Computed values

Ba2TaO3(BO3) (Cmc21) was studied in r²SCAN, where its magnetic moment equals 0.00 μB per atom.
Measurements on K3SbS4 (Cmc21) find a volume of 29.12 Å³/atom (diffraction). Within PBE, K3SbS4 (potassium tetrathioantimonate) (Cmc21) is found to have a volume of 30.8 Å³ per atom.
Within r²SCAN, Mg3GaN3 (P2/m) is found to have a volume of 12.1 Å³ per atom.
When FeF3 (hexagonal) is measured, the density is 3.52 g/cm³. FeF3 (iron trifluoride) (R-3) was studied in HSE06, where its calculated least direct gap equals 5.24 eV and its density equals 2.89 g/cm³.
Experiment gives Li2CdGeS4 (Pmn21) a band gap of 3.1 eV. wurtzite-stannite Li2CdGeS4 was studied in DD-r²SCANH with spin-orbit coupling, where its calculated band gap equals 4.21 eV.
Within r²SCAN+rVV10, Li2ZnS2 (P-4m2) is found to have a volume of 17.9 Å³ per atom.
Within r²SCAN, Ba2SrTi3O9 (Cmc21) is found to have a volume of 13.0 Å³ per atom.
Within HSEsol, RbAuBrCl2 (I4/mmm) is found to have a magnetic moment of 0.00 μB per atom.
La2U2O9 (P-3m1) was studied in r²SCAN, where its energy above competing phases equals 29 meV/atom.
KMgPO4 (magnesium potassium phosphate) (P21/c) was studied in r²SCAN, where its magnetic moment equals 0.00 μB per atom.
FeOsO4 (Cmmm) was studied in HSE06, where its band gap by HSE06 equals 0.28 eV.
Within HSE06, CsAgF2 (R-3m) is found to have a calculated least direct gap of 5.25 eV.
Within PBE, Tb3InN (Pm-3m) is found to have a density of 8.83 g/cm³, an energy above competing phases of -108 meV/atom and a states at Fermi level of 0.37 per eV per atom.
H2SiO (R-3) was studied in r²SCAN+D4, where its magnetic moment equals 0.00 μB per atom.
Within PBE, LiMnSb (P4/nmm) is found to have a magnetic moment of 0.00 μB per atom.
HfNF (P4/nmm) was studied in vdW-DF-cx, where its formation energy equals -2.62 eV per atom.
Within r²SCAN+U, Ba3Sr2Fe3O12 (P1) is found to have a formation energy of -2.26 eV per atom.
Within r²SCAN, Ti2CO (I41/amd) is found to have a density of 5.16 g/cm³, an energy above competing phases of 26 meV/atom, a cohesive energy of 6.89 eV/atom and a states at Fermi level of 0.38 per eV per atom.
FeNi2Ir (P4/mmm) was studied in PBE, where its calculated band gap equals 0.00 eV.
double perovskite Cs2BiInCl6 was studied in r²SCAN+rVV10, where its magnetic moment equals 0.00 μB per atom.
Measurements on (H3O)NaH3IO6 (R3) find a density of 3.22 g/cm³. Within r²SCAN+rVV10, (H3O)NaH3IO6 (R3) is found to have a density of 3.25 g/cm³, an energy above competing phases of 37 meV/atom and a cohesive energy of 3.38 eV/atom.
Within r²SCAN, Ac2C2Te (C2/m) is found to have a volume of 26.3 Å³ per atom.
Na2AgFe3O6 (R-3m) was studied in r²SCAN+U, where its volume equals 11.2 Å³ per atom.
Within r²SCAN, Sc2Cr4Al3C3 (C2/m) (non-spin-polarized) is found to have a bulk modulus of 162 GPa.